Computed values

* rhombohedral diuranium pentoxide in R3m: r2SCAN atomic volume 12.4 Å^3/atom; vs experiment: U2O5 (Pnma): volume = 16.04 Å³/atom (diffraction)
* monoclinic VSnCsSe$_4$ in P2$_1$: r²SCAN+rVV10 atomic volume 31.9 Å^3/atom
* trigonal HfLaSbO$_6$ in P312: HSE06 atomic volume 14.4 Å^3/atom
* NiFe2O4 in C2: r²SCAN+U atomic volume 10.5 Å^3/atom
* rhombohedral lithium metaarsenate in R3c, without spin polarization: HSE06 atomic volume 8.4 Å^3/atom; vs experiment: LiAsO3 (R-3): volume = 9.48 Å³/atom (diffraction)
* tetragonal NbAlSr$_2$N$_4$ in P4mm: r2SCAN atomic volume 14.7 Å^3/atom
* monoclinic CdCaAs$_2$ in P2$_1$/m: r²SCAN+rVV10 atomic volume 22.8 Å^3/atom
* orthorhombic VMnNiO$_4$ in Imma: r²SCAN+U atomic volume 10.8 Å^3/atom